| Crystal | Symmetry | System | Method | Result | measured |
|---|---|---|---|---|---|
| SrCuGe3 | I4mm, tetragonal | - | DFT-PBEsol | mass density 6.28 g/cm3; Fermi-level density of states 0.24 per eV per atom | - |
| polonium dibromide | P21/c, monoclinic | - | perturbation theory for the dielectric response (r²SCAN) | ε∞ (polaron model input) 6.59 | - |
| AsTeI | R3m, rhombohedral | - | HSE06+D3 | magnetization M 0.00 Bohr magnetons per atom | - |
| potassium tin iodide | R3c, rhombohedral | - | hybrid DFT (HSE06) | theoretical band gap Eg 1.45 eV | - |
| ScRh6P4 | P-6, hexagonal | - | DFT (r2SCAN) | α_sol (flat surface) 49 %; plasmonic figure of merit −ε′/ε″ at 450 nm 0.00; optical reflectivity at a wavelength of 450 nm 48 %; polarization contrast in reflectance at 450 nm 9 points | - |
| hafnium molybdate | P4/nnc, tetragonal | - | PBE0 | theoretical minimum direct band gap 5.46 eV; mass density 4.98 g/cm3 | - |
| Sr3Al4Si2 | P-3m1, trigonal | - | isotropic Eliashberg theory in PBEsol | superconducting critical temperature Tc from the isotropic Eliashberg equations 1.9 K | - |
| indium(I) bromide | I41/amd, tetragonal | - | r²SCAN+rVV10, averaged at 300 K | ⟨mh*⟩ 0.38 m_0 | - |
| CaMgTi2O6 | R-3, rhombohedral | - | DFT (r2SCAN) | formation energy -3.31 eV per atom | - |
| Zr2S | P63/mmc, hexagonal | - | r²SCAN+rVV10 | formation energy -1.18 eV per atom | - |
| LaGa2 | P6/mmm, hexagonal | - | DFT (r2SCAN) | volume 23.9 Å3/atom | volume 23.71 Å³/atom (diffraction) |
| BCBF | P-62m, hexagonal | - | DFT (r2SCAN) | clamped-ion permittivity ε∞ computed with the r2SCAN functional 2.82 | - |
| ThCoBN | P4/nmm, tetragonal | - | DFT (r2SCAN) | volume 12.4 Å3/atom | - |
| Zr2B2S | P63/mmc, hexagonal | - | r²SCAN+rVV10 | formation energy -1.39 eV per atom | - |
| In4SiP | P-3m1 | wavelength: 532, thickness: 10 | DFT-PBEsol | smallest principal value of ħω_p 4.70 eV; optical reflectivity at a wavelength of 532 nm 80 %; plasmonic figure of merit −ε′/ε″ at 532 nm 1.70; L* 92; a* value 0.00; b* (yellowness/blueness) 3 | - |
| molybdenum diphosphide | C2/m, monoclinic | - | PBEsol, quasi-harmonic to first order | average linear thermal expansion coefficient at 300 K (PBEsol) 6.4 10⁻⁶/K; average linear thermal expansion coefficient from 300 to 1000 K calculated with PBEsol 7.3 10⁻⁶/K; thermodynamic Gruneisen parameter γth from PBEsol at T = 300 K 1.46; αV BT (300 K, PBEsol) 3.60 MPa/K | - |
| KNa2BP2 | I4/mmm, tetragonal | - | DFT (r2SCAN) | volume 25.7 Å3/atom | - |
| Cd2SeCl2 | P3m1, trigonal | - | G0W0 with spin-orbit coupling | theoretical band gap Eg 1.51 eV | - |
| LiCrSe2 | P-3m1, trigonal | - | DFT (r2SCAN) | volume 18.5 Å3/atom | - |
| LaZn2 | Imma, orthorhombic | - | DFT (r2SCAN) | rms electron velocity at the Fermi level 3.47 10⁵ m/s; plasma frequency anisotropy ωp,mid/ωp,min 1.0 | - |
| LiPd2Sb | Fm-3m | - | DFT (r2SCAN) | theoretical band gap Eg 0.00 eV | - |
| Ca2Tl5Sb | P4/mmm, tetragonal | - | DFT (r2SCAN) | magnetization M 0.00 Bohr magnetons per atom | - |
| MgSnSeBr2 | Cmcm | - | hybrid DFT (HSE06) | theoretical band gap Eg 3.10 eV | - |
| InTaOCl4 | C2 | - | r²SCAN+rVV10 | volume 23.5 Å3/atom | - |